DFT results

DFT (r2SCAN) gives Rb2ThIrO6 [R3] a crystal density of 6.29 g/cm³, an energy relative to the most stable decomposition products of 127 meV/atom and a cohesive energy of 5.17 eV/atom.
r2SCAN+rVV10 gives Pd3SnO5 [Cmmm] (spin polarization neglected) a crystal density of 7.65 g/cm³, a cohesive energy of 4.44 eV/atom and a DOS at the Fermi level of 0.12 per eV per atom.
DFT (r2SCAN) gives Ni9S8 [Fm-3m] a highest magnetic moment on any atom of 1.19 μ_B, a saturation magnetisation μ_0M_s of 0.22 T, an abs((N_↑ − N_↓)/(N_↑ + N_↓)) at EF of 51 % and an energy advantage of parallel spin alignment over the best alternative arrangement of 6 meV per magnetic atom.
r2SCAN+rVV10 gives GeSi2Te5 [Cmcm] a net magnetic moment μ of 0.0 μ_B/atom.
DFT (r2SCAN) predicts that Nb7Ge3 [Pnma] has a net magnetic moment μ of 0.0 μ_B/atom.
PBEsol+DMFT at 600 K with a fixed double counting predicts that LaCrCo8Si4 [I4/mcm] (double counting: fixed, bands: pbesol, kelvin: 600) has a share of the density of states projected onto magnetic ions at the poorer gap edge in dynamical mean-field theory (0 if there is no gap or a wide band sets it) of 0.00 %.
DFT (r2SCAN) predicts that Li6Mn2ON2S [R3m] has an elastic shear modulus of 48 GPa and a Young's modulus E of 118 GPa.
r2SCAN+rVV10 predicts that Al3CO2 [R-3m] has a cell volume per atom of 11 A^3/atom.
DFT (r2SCAN) gives BaMo2O7 [P4/mmm] a net magnetic moment μ of 0.0 μ_B/atom.
r2SCAN+U predicts that YNiNbO5 [Pc] has a cell volume per atom of 12 A^3/atom.
r2SCAN+rVV10 predicts that GaHfSbO6 [P321] has a crystal density of 7.76 g/cm³, an energy relative to the most stable decomposition products of 15 meV/atom and a cohesive energy of 5.81 eV/atom.
r2SCAN+U gives Cr2P2O7 [C2/m] a bulk modulus K of 97 GPa.
DFT (r2SCAN) gives Ba2TiSiP4 [F222] a cell volume per atom of 27 A^3/atom.
DFT (r2SCAN) predicts that α-Ca2SiO4 [P-3m1] has a high-frequency dielectric constant ε∞ (r2SCAN) of 3.11.
DFT (r2SCAN) predicts that Mg2SiO4 [Fd-3m] has an elastic shear modulus of 129 GPa and a Young's modulus E of 316 GPa. In the lab, Mg2SiO4 (Fd-3m) shows a shear modulus of 120.4 GPa (single crystal, Brillouin spectroscopy). In the lab, Mg2SiO4 (orthorhombic, Pnma) shows a Young's modulus of 201 GPa (293 K, polycrystal average from single-crystal data).
DFT (r2SCAN) gives Ba2AlOsO6 [Fm-3m] a cell volume per atom of 12 A^3/atom.
r2SCAN+rVV10 predicts that Mn2Zn3Sb4 [P21] (remark: the magnetic order is undecided) has a highest magnetic moment on any atom of 3.92 μ_B, a saturation magnetisation μ_0M_s of 0.44 T, an abs((N_↑ − N_↓)/(N_↑ + N_↓)) at EF of 21 % and an energy advantage of parallel spin alignment over the best alternative arrangement of 0.0 meV per magnetic atom.
a learned potential, on a structure that the potential relaxed and DFT didn't predicts that Bi2RuO5 [Pbcn] has a volume of the MLFF-optimized structure without DFT optimization of 14.69 A^3/atom, an E_f (MLIP energy and geometry, not DFT-relaxed) of -0.997 eV/atom and a ML-potential decomposition energy (negative if stable, structure relaxed by the potential and not by DFT) of 147 meV/atom.
DFT (r2SCAN) predicts that K8Pb2O7(O2) [P1] has a crystal density of 3.77 g/cm³, an energy relative to the most stable decomposition products of 39 meV/atom and a cohesive energy of 3.32 eV/atom.
hybrid DFT (HSE06) predicts that Tl3In2O5(OH)5 [Pmn21] has a theoretical E_gap of 1.8 eV.
r2SCAN+rVV10 predicts that Fe2Ni2PdAs4 [Pmn21] has a theoretical E_gap of 0.0 eV.
r2SCAN+rVV10 gives In2TeSe4 [P-1] a crystal density of 5.80 g/cm³ and a cohesive energy of 3.09 eV/atom.
hybrid DFT (HSE06) predicts that PbFe2O4 [Ama2] has a theoretical E_gap of 4.1 eV.
r2SCAN+U gives Mn2WO5 [P-1] a cell volume per atom of 13 A^3/atom.